## Li3Co2VO6 (C2/m), -3% uniaxial strain along [010]
PBEsol results
volume: 8 Å³/atom

## HfO8Sn3 (Pmmm), 3 GPa
PBEsol results
computed band gap: 1.1 eV

## MoReS4, 2D sheet, in-plane uniaxial ε = +0.5%, ⊥ shortest lattice translation
PBE results
lattice constant a: 3.140 Å
lattice constant b: 5.591 Å
mean distance to the nearest neighbour: 2.398 Å
height between the outermost atoms: 3.260 Å
shortest distance from S to its first shell of neighbours: 2.384 Å
longest distance from S to its first shell of neighbours: 2.470 Å

## HgSeTeZn (R3m), -2% strain applied along the [0001] axis
MACE-MPA-0 (machine-learned potential) results
energy relative to the unstrained cell: 2.255 meV/atom
uniaxial stress, positive in tension: -1.175 GPa

## CGeSnTa (P3m1)
MACE-MPA-0 (machine-learned potential) results
energy of formation: 0.6 eV/atom

## HfSSe, 2D sheet, isotropic in-plane strain of +1.6%
r²SCAN results
mean distance to the nearest neighbour: 2.596 Å
height between the outermost atoms: 3.137 Å
shortest distance from Se to its first shell of neighbours: 2.675 Å
longest distance from Se to its first shell of neighbours: 2.682 Å

## Pt6CuSi (P4/mmm), at 1.5 GPa
PBE results
computed band gap: 0.0 eV

## BCrLaO5 (P31)
r²SCAN results
net moment: 0.2 μB/atom

## fluorite-type scandium dihydride, biaxially strained by +2% in the (001) plane
r²SCAN results
lowest optical phonon at the zone centre (negative if imaginary): 957.9 cm⁻¹

## Bi2Cl2OSe (P-4m2)
PBE0@PBE results
computed band gap: 2.5 eV

## Cl9In5 (R-3c), 1.5 GPa
vdW-DF2 results
mean electron mass: 0.67 m_e

## L10 iron platinum (P4/mmm), 10 GPa
vdW-DF2 results
density of states within about 0.2 eV of the Fermi level: 0.608 states/eV per atom
mean Fermi velocity: 5.400 10⁵ m/s
spin polarisation near the Fermi level: -40.16 %
largest spin moment on one atom: 2.893 μB
measured: FePt (P4/mmm): ordered moment = 2.8 μB (for Fe, by neutron diffraction, on a bulk sample)

## Fe2Ni9Pt (Cmmm), -0.8% strain applied along the [100] axis
PBEsol results
lattice constant a: 4.964 Å
lattice constant b: 15.00 Å
lattice constant c: 3.524 Å
density: 10.57 g/cm³
mean distance to the nearest neighbour: 2.440 Å
shortest distance from Pt to its first shell of neighbours: 2.482 Å

## Hf3GeO8 (Pm-3m)
PBEsol results
energy of formation: -2.9 eV/atom

## C2HfN2W3 (Pmm2)
PBEsol results
energy of formation: -0.4 eV/atom

## Ga3InSb4 (P-43m), (111) plane strained biaxially by -2.25%, remaining dimensions unchanged
PBE results
computed band gap: 0.0 eV
measured: unstrained Ga0.75In0.25Sb (alloy, F-43m): band gap = 0.5 eV (polycrystal, 300 K, electrical and optical)

## AlCdGaTe4 (I-4)
PBEsol results
lattice constant a: 6.111 Å
lattice constant c: 11.85 Å
density: 5.399 g/cm³
mean distance to the nearest neighbour: 2.661 Å

## Cd5S3Se2 (R3m), (0001) plane strained biaxially by +2%, remaining dimensions unchanged
PET-OMAD-S+D3(BJ) (machine-learned potential) results
energy relative to the unstrained cell: 8.318 meV/atom
mean in-plane stress, positive in tension: 2.519 GPa

## Ge2Pb2SSeTe2 (Pm)
LDA results
remark: doubtful: it includes the strain energy of another functional's geometry
energy of formation: -0.2 eV/atom

## Mo2S8VW (Imm2)
GFN1-xTB (tight binding) results
remark: doubtful: it relaxed to a cell whose proportions differ from the given one's by over 8%
bulk modulus: 50 GPa

## praseodymium cuprate (I4/mmm)
PBEsol results
energy of formation: -2.8 eV/atom

## BaCaO6Sn2 (P4/mmm)
PBEsol results
lattice constant a: 4.080 Å
lattice constant c: 8.149 Å
density: 6.253 g/cm³
mean distance to the nearest neighbour: 2.194 Å

## CdMgO3Zn (Cm), biaxially strained by +1% in the (001) plane
rSCAN results
computed smallest direct gap: 1.209 eV

## face-centered cubic palladium
PBEsol results
elastic constant C44: 77.16 GPa
measured: C44 = 71.2 GPa (single crystal)

## MgHfAs2 (R-3m)
LDA results
density of states within about 0.2 eV of the Fermi level: 0.197 states/eV per atom
mean Fermi velocity: 6.472 10⁵ m/s

## half-Heusler IrMnSb (F-43m), -1.2% strain applied along the [001] axis
MACE-MPA-0 (machine-learned potential) results
volume: 19 Å³/atom

## O3-potassium chromium disulfide
PBE results
volume: 21 Å³/atom
measured: volume = 19.99 Å³/atom (diffraction)

## Te (Pm-3m)
LDA results
density of states within about 0.2 eV of the Fermi level: 0.577 states/eV per atom
mean Fermi velocity: 15.49 10⁵ m/s

## In3GaTe2Se2 (F222)
WC results
volume: 27 Å³/atom

## Mo2SSe2Te (Pm), -3% strain applied along the [010] axis
r²SCAN+D3(BJ) results
volume: 21 Å³/atom

## AsO4Ta (Cmmm)
MACE-MPA-0+D3(BJ) (machine-learned potential) results
energy of formation: -2.2 eV/atom

## Sr2ZrRuO6 (I4/m)
TPSS results
density of states within about 0.2 eV of the Fermi level: 0.274 states/eV per atom
spin polarisation near the Fermi level: -99.90 %
largest spin moment on one atom: 1.415 μB